DFT results

| compound | space group | case | functional | remark | result | experiment |
|---|---|---|---|---|---|---|
| WMoSe₂Te₂ | P3m1, no. 156 | - | PBEsol | doubtful: it includes the strain energy of another functional's geometry | ΔHf -0.4 eV/atom | - |
| cadmium hafnium tin oxide Cd₄HfSnO₈ | P2/m, no. 10 | ε_biax = -1% in the (010) plane | PBE | - | longest Cd–neighbour distance in the first coordination sphere 2.628 angstrom; strain component in the direction normal to (010) 0.674 % | - |
| tin carbide SnC | R3̄m, no. 166 | - | PBEsol | - | electronic DOS in a window of about ±0.2 eV centered on the Fermi energy 0.145 states/eV per atom | - |
| platinum zirconium titanium sulfide PtZrTiS₆ | - | nanosheet, both in-plane lattice constants changed by +3% | PBE+SOC | - | CBM depth below vacuum 5.4 eV | - |
| Nb3CrN4 | Imm2 | - | PBEsol | - | density of states at the Fermi level 0.373 states/eV per atom | - |
| Ag-Ni-Sn compound Ag₂NiSn | F4̄3m, no. 216 | same cell size and shape as Cu₂NiSn | r2SCAN | - | magnetic moment per atom 0.0 μB/atom | - |
| NbSi7C8 | Cm | - | PBEsol | - | ΔHf -0.1 eV/atom | - |
| Tl₂As₂SnS₆ | P3̄, no. 147 | - | HSE06@PBE | - | computed Eg 1.7 eV | band gap 1.68 eV (powder, diffuse reflectance) |
| magnesium zinc cadmium oxide Mg₂ZnCdO₄ | P4̄m2, no. 115 | under uniaxial strain of +2% in the [110] direction | RPBE | - | electron effective mass m* 0.25 m_e | - |
| palladium sulfide PdS₂ | P3̄m1, no. 164 | - | PBE | doubtful: it includes the strain energy of another functional's geometry | ΔHf -0.2 eV/atom | PdS2 (Pbca): formation enthalpy -81 kJ/mol (298 K, thermochemical tables) |
| Zn2InAl3O8 | Cm | -4.5% biaxial strain in the (010) plane | SevenNet-0 (machine-learned potential) | - | E(ε) − E(0) 35.79 meV atom⁻¹; mean in-plane stress σ∥ (positive = tensile) -11.47 GPa | - |
| CuPt-ordered In₀.₅Al₀.₅P | R3m, no. 160 | - | LDA | - | ΔHf -0.4 eV/atom | - |